Calculated properties

Cs2KScBr6 (space group Fm-3m, #225) / DD-r2SCANH with spin-orbit coupling / calculated Eg 6.35 eV
K2NaInAs2 (space group Ibam) / PBE / net spin moment 0.00 Bohr magnetons per atom
Mn2CoSn (space group F-43m) / r2SCAN / net spin moment 0.00 Bohr magnetons per atom; vs experiment: saturation moment per atom = 0.745 μB (polycrystal, 5 K, SQUID)
Ca4TiSn3O12 (space group P-1) / HSE06 / volume 12.0 A^3/atom